mullite-type Bi₂Al₄O₉, uniaxial [010] strain of +2% by DFT (PBE) → cell parameter a 7.742 Å, length of lattice vector b 8.407 Å, c-axis lattice parameter 5.746 Å, ρ_calc 5.949 g/cm^3, mean distance to the closest neighbouring atom 1.872 Å, shortest Bi–neighbor distance in the first coordination shell 2.177 Å; vs experimental value: Bi2Al4O9 (Pbam): a = 7.722, b = 8.112, c = 5.703 Å (diffraction, on the paper's own axes); unstrained Bi2Al4O9 (Pbam): density = 6.12 g/cm³
B2 TiPt [Pm3̄m, cubic] by DFT (PBE) → cell parameter a 3.178 Å, ρ_calc 12.57 g/cm^3, mean distance to the closest neighbouring atom 2.752 Å, closest interatomic contact involving platinum 2.752 Å; vs experimental value: a = 3.192 Å (diffraction)